{"compound": "CsBa₂AsBr₂", "space_group": "P6̄m2", "system": "+1.5% biaxial strain parallel to (0001)", "method": "GGA-PBE", "computed bandgap energy [eV]": 1.07}
{"compound": "NiAs-type PtSn", "system": "uniaxially strained by +2% along [112̄0], zero transverse strain", "method": "r²SCAN", "computed bandgap energy [eV]": 0.00, "experiment": "unstrained PtSn (B8_1, P63/mmc): band gap 0 eV (a metal, no gap)"}
{"compound": "ordered Al₀.₅Ga₀.₅N", "space_group": "P4/mmm", "method": "WC", "computed bandgap energy [eV]": 0.92}
{"compound": "MoSi2-type AlAu₂", "method": "LAK", "computed bandgap energy [eV]": 0.00, "experiment": "AlAu2 (phase not stated): band gap 0 eV (metallic, no gap)"}
{"compound": "Ag2ZnSnS4", "space_group": "I-42m", "system": "+0.8% biaxial strain in the (100) plane", "method": "HSE06@PBE", "computed bandgap energy [eV]": 1.20}
{"compound": "PtZnAl₄", "space_group": "I422", "system": "uniaxial [001] strain of +1.6%", "method": "GGA-PBE", "computed bandgap energy [eV]": 0.00}
{"compound": "HfGe2SiO8", "space_group": "Cmm2", "method": "GGA-PBE", "computed bandgap energy [eV]": 2.57}
{"compound": "Ge3Si3N8", "space_group": "Imm2", "method": "GGA-PBEsol", "computed bandgap energy [eV]": 1.96}
{"compound": "cubic perovskite silver niobium oxide", "method": "GW (G0W0 from PBE)", "computed bandgap energy [eV]": 2.36, "experiment": "AgNbO3 (phase not stated): band gap 2.9 eV"}
{"compound": "MgCdZn₂Te₄", "space_group": "Cm", "system": "under biaxial strain of +2.25% in the (001) plane, other dimensions fixed", "method": "GGA-PBE", "computed bandgap energy [eV]": 0.93}
{"compound": "Ga₂InP₃", "space_group": "P3m1", "method": "r²SCAN", "computed bandgap energy [eV]": 1.40}
{"compound": "AlIn₃SbP₃", "space_group": "R3m", "method": "PBE0@PBE", "computed bandgap energy [eV]": 1.55}
{"compound": "quartz (silicon dioxide)", "space_group": "P3₁21", "system": "+2% biaxial strain parallel to (112̄0)", "method": "r²SCAN", "computed bandgap energy [eV]": 6.19, "experiment": "unstrained SiO2 (hexagonal, P3121): band gap 8.9 eV (direct)"}
{"compound": "MoPtNiAl₃", "space_group": "Amm2", "system": "uniaxial [100] strain of -1.2%", "method": "DFT-LDA", "computed bandgap energy [eV]": 0.00}
{"compound": "rhombohedral caesium germanium bromide", "method": "GW (G0W0 from PBEsol)", "computed bandgap energy [eV]": 1.07}
{"compound": "ordered InP₀.₅As₀.₅", "space_group": "I4̄2d", "system": "uniaxial [001] strain of +0.5%", "method": "HSE", "computed bandgap energy [eV]": 0.64}
{"compound": "GaY₃N₄", "space_group": "P3m1", "method": "HSE", "computed bandgap energy [eV]": 1.73}
{"compound": "ordered SnS₁.₄Se₀.₆", "space_group": "P3m1", "system": "ordered, space group P3m1, 30% unlike pairs", "method": "GGA-PBE", "computed bandgap energy [eV]": 0.72, "experiment": "SnS1.4Se0.6 (alloy, P-3m1): band gap 1.8 eV (indirect absorption edge at 5-300 K)"}
{"compound": "ordered Ga₀.₇₅Al₀.₂₅Sb", "space_group": "Amm2", "system": "uniaxial [010] strain of -2%", "method": "PBE0@PBE", "computed bandgap energy [eV]": 1.51}
{"compound": "GeSSe", "system": "2D sheet, with the lattice vectors of SnSSe", "method": "TPSS", "computed bandgap energy [eV]": 0.41}
{"compound": "Nb₂CuAl", "space_group": "Pmmm", "method": "rev-vdW-DF2", "computed bandgap energy [eV]": 0.00}
{"compound": "antiferrodistortive strontium titanium oxide", "system": "under biaxial strain of -3.6% in the (001) plane, other dimensions fixed", "method": "revPBE", "computed bandgap energy [eV]": 2.22, "experiment": "unstrained SrTiO3 (perovskite, I4/mcm): band gap 3.22 eV (single crystal, 8 K, photoluminescence)"}
{"compound": "LuAgV4O12", "space_group": "P-1", "method": "vdW-DF-C09", "computed bandgap energy [eV]": 1.50}
{"compound": "chalcopyrite cadmium silicon arsenide", "method": "HSE06@PBE", "computed bandgap energy [eV]": 1.32, "experiment": "band gap 1.6 eV"}
{"compound": "Mg2SnGeO6", "space_group": "R3", "method": "r²SCAN", "computed bandgap energy [eV]": 3.63}
{"compound": "orthorhombic dicalcium silicide", "method": "HSE06@PBE", "computed bandgap energy [eV]": 0.68, "experiment": "band gap 0.9 eV (298 K)"}
{"compound": "silver orthoborate", "space_group": "R3̄c", "method": "BLYP", "computed bandgap energy [eV]": 1.03}
{"compound": "Co3HgC", "space_group": "Pm-3m", "method": "optB88-vdW", "computed bandgap energy [eV]": 0.00}
{"compound": "PtIr₃GeSi₃", "space_group": "Pm", "system": "uniaxially strained by +2.4% along [010], zero transverse strain", "method": "WC", "computed bandgap energy [eV]": 0.00}
{"compound": "In₂GaAl₂Sb₅", "space_group": "Imm2", "system": "+3% [010]/[100] shear strain", "method": "TPSS", "computed bandgap energy [eV]": 0.21}
{"compound": "BaAg₂S₂", "space_group": "P3̄m1", "system": "-3% biaxial strain parallel to (101̄0)", "method": "PBE+D3(BJ)", "computed bandgap energy [eV]": 0.93}
{"compound": "RuCoNiSi₆", "space_group": "P3m1", "system": "+3% biaxial strain parallel to (0001)", "method": "GGA-PBEsol", "computed bandgap energy [eV]": 0.00}